Calculated properties

HSE06+D3 gives NO2 (space group P-1) a calculated Eg (direct) of 4.327 eV. PBEsol0 predicts that indium gallium nitride (In2GaN3) (space group P-3m1) (+1.5% [0001] uniaxial strain) has a calculated Eg (direct) of 2.178 eV. r2SCANh predicts that B3P2Sb (space group P-4m2) has a calculated Eg (direct) of 0.854 eV. evGW@r2SCAN predicts that Al3InP2Sb2 (space group Cm) has a calculated Eg (direct) of 1.951 eV. evGW0@r2SCAN gives CaZnP (space group C2/m) (+2% uniaxial strain along [010]) a calculated Eg (direct) of 1.476 eV. r2SCAN gives Cd4HgS5 (space group I-4) a calculated Eg (direct) of 1.162 eV. PBEsol gives magnesium lead tin telluride (MgPb3Sn2Te6) (space group C2/m) (under 2 GPa pressure) a calculated Eg (direct) of 0.428 eV. evGW@r2SCAN gives silver indium gallium telluride (Ag2InGaTe4) (space group I-4) (under 8 GPa pressure) a calculated Eg (direct) of 1.646 eV. When AgGa0.5In0.5Te2 (alloy, I-42d) is measured, the band gap is 1.14 eV (film, optical absorption). HISS+SOC gives Y2SiMoO8 (space group I-4) ((001) biaxial strain, ε = +2.4%) a calculated Eg (direct) of 4.458 eV. HSE06 predicts that calcium magnesium phosphide (CaMg2P2) (space group P-3m1) (-2.4% [0001] uniaxial strain) has a calculated Eg (direct) of 3.190 eV. HSE06 predicts that AlGaB2N4 (space group R3m) ((0001) biaxial strain, ε = +2%) has a calculated Eg (direct) of 5.016 eV. HSE06 predicts that Sn2Ge3S2Se3 (space group R3m) (under 1 GPa pressure) has a calculated Eg (direct) of 0.418 eV. HSE06+D3 gives Zr3S2Se4 (space group R3) a calculated Eg (direct) of 1.902 eV. HISS+SOC gives Cs2SrF4 (space group I4/mmm) a calculated Eg (direct) of 8.671 eV. r2SCAN0 gives TiZr2SiO8 (space group C222) a calculated Eg (direct) of 5.235 eV. DSH gives AlO (aluminum monoxide) (space group Immm) a calculated Eg (direct) of 3.723 eV. HSE06 predicts that potassium tantalum selenide (KTaSe2) (space group P-6m2) has a calculated Eg (direct) of 1.387 eV. DD-RSH-CAM predicts that C2Cl4S2 (space group P21/c) (at 3 GPa) has a calculated Eg (direct) of 5.269 eV. DD-RSH-CAM predicts that strontium tin vanadium oxide (SrSnV2O8) (space group P-3m1) (ε_biax = -4.5% in the (11-20) plane, all other strains zero) has a calculated Eg (direct) of 7.067 eV. DD-r2SCANH+SOC predicts that LaLuO3 (lanthanum lutetium oxide) (space group P-6m2) has a calculated Eg (direct) of 4.803 eV. Measurements on LaLuO3 (perovskite, Pnma) find an optical gap of 5.6 eV. HSE06 predicts that ScInN2 (space group R-3m) has a calculated Eg (direct) of 2.665 eV. r2SCAN gives BaHN (space group Pnma) a calculated Eg (direct) of 1.768 eV. HSE06+D3(BJ) predicts that SbPTeSe2 (space group Cm) (in the unit cell of SbAsTeSe2) has a calculated Eg (direct) of 0.323 eV. HSE06 predicts that CsKLi2Te2 (space group P-3m1) has a calculated Eg (direct) of 3.324 eV. MS2 gives tin silicide (SnSi7) (space group I-42m) a calculated Eg (direct) of 1.048 eV. HSE06 gives cubic perovskite YbCsCl3 (+2.4% strain along [110], no Poisson relaxation) a calculated Eg (direct) of 3.109 eV. HSE06 gives ZnGeO3 (zinc metagermanate) (space group Amm2) (+2% [010] uniaxial strain) a calculated Eg (direct) of 3.300 eV. HSE06 predicts that lithium lead iodide (Li2PbI4) (space group C2/m) has a calculated Eg (direct) of 3.656 eV. PBEsol gives indium scandium aluminum antimonide (InSc2AlSb4) (space group R3m) (in the unit cell of InGa2AlSb4) a calculated Eg (direct) of 0.984 eV. BEEF-vdW predicts that Ba2Y2O5 (space group C2/m) (-1.5% uniaxial strain along [100]) has a calculated Eg (direct) of 3.164 eV. HSE06 gives potassium sodium titanium telluride (K2Na2TiTe4) (space group C222) ((100) biaxial strain, ε = -2%) a calculated Eg (direct) of 2.102 eV, an elastic strain energy of 1.491 meV atom⁻¹ and an average in-plane stress (tensile positive) of -0.286 GPa. LDA predicts that lithium aluminum hydride (LiAlH2) (space group Cmcm) (remark: doubtful: the gap is so narrow that the bands may be crossed or inverted) has a calculated Eg (direct) of 0.302 eV.